According to DFT (r2SCAN), the (121) surface of TiCu3 (Pmmn) has a surface energy of 1.96 J/m2.

According to r²SCAN+rVV10, orthorhombic Sc6SiS4 (Cmcm, no. 63) has a shear modulus of 49 GPa and a Young's modulus of 126 GPa.

At the DFT (r2SCAN) level, the (10-12) facet of trigonal BaSrLa8Si6O26 (P3, no. 143) shows a surface energy of 1.05 J/m2.

According to the study of adsorption in HSE06 (starting from r²SCAN's structures), the (100) facet of cubic Ge3P4 (P-43m, no. 215) has an adsorption energy of O by HSE06 of 0.58 eV, an adsorption energy of S by HSE06 of -0.16 eV and an adsorption energy of O less that of S by HSE06 of 0.74 eV.

At the HSE06 with spin-orbit coupling where it matters, at 300 K level, Mg3WN4 (Pmn21) shows a density-of-states mass of the electrons in HSE06 of 2.60 mₑ.

According to the study of a defect (r²SCAN, against HSE06's band edges), Co at the Cu position in monoclinic Cu3In2GaSe6 (C2, no. 5) has a defect's formation energy in mid-gap, under the growth that favours it of 0.04 eV.

According to revTPSS, hexagonal PrMg5 (P6/mmm, no. 191) (remark: 4f levels left out) has a calculated band gap of 0.00 eV.

According to RPBE, the (001) surface of MnFe2Ge3 (Cmmm) has an adsorption energy of N by RPBE of -0.22 eV.

According to hybrid DFT (HSE06), triclinic Y16C7OS8 (P-1, no. 2) (spin-unpolarized) has a volume of 18.6 Å³/atom.

According to r²SCAN+D4, cubic Sc2Ti2O7 (Fd-3m, no. 227) has a shear modulus of 109 GPa and a Young's modulus of 280 GPa.

According to a calculation of Ce³⁺'s light (r²SCAN+U ΔSCF and a learned potential's force constants), orthorhombic BaSiN2 (Cmce, no. 64) has a width of each of Ce³⁺'s two emission bands at 300 K of 358 meV.

According to hybrid DFT (HSE06), Aurivillius-phase SrBi2Ta2O9 (Cmc21) has a complexity factor of the electrons in HSE06 of 2.2, an electron mass in HSE06, in the lightest direction of 0.38 mₑ, an electron mass in HSE06, in the heaviest direction of 21.91 mₑ, a least vertical distance from the electrons' band to the next, near its edge, in HSE06 of 0.03 eV, an assured complexity factor of the electrons in HSE06 of 2.2 and an assured density-of-states mass of the electrons in HSE06 of 0.94 mₑ.